alpha-Ge₃N₄, +3.6% biaxial strain parallel to (112̄0) / r2SCAN (remark: without LO-TO splitting) / top zone-centre optical mode 856 cm⁻¹ [expt.: unstrained Ge3N4 (Fd-3m): highest zone-centre phonon 856 cm⁻¹ (powder, Raman spectroscopy)]
AgNCO in Cmcm, -1% biaxial strain in the (100) plane / r2SCAN+D3(BJ) / V/N 14.8 Å^3/atom
SnSi5C6 in P3m1 / GFN1-xTB (tight binding) / directional harmonic mean hole mass ⟨1/mh*⟩⁻¹ 1.193 m_e / Hill-averaged shear modulus GH 124.3 GPa / Hill Young's modulus EH 309.1 GPa / C11 397.9 GPa / C12 129.0 GPa
In₅N₂AsSb₂ in R3m / vdW-DF (remark: doubtful: it includes the strain energy of another functional's geometry) / enthalpy of formation 0.22 eV/atom